First-principles data

Formula & Space group & Case & Theory & Result & experiment \\
\hline
rock-salt lead monoselenide & - & -3% [001] uniaxial strain & PBE & mean atomic volume 29 Å³/atom & unstrained PbSe (Fm-3m): volume = 28.67 Å³/atom (298 K, diffraction) \\
B2AlPSb2 & I-4m2 & - & PBEsol & N(E) within ~0.2 eV of E$_{F}$ 0.267 states/eV per atom & - \\